Computed values

At the r²SCAN level, intermetallic NiCu₂Zn (No. 119) shows a mean atomic volume of 11.5 Å³/atom. As measured, NiCu2Zn (P4/mmm) has a volume of 12.01 Å³/atom (diffraction).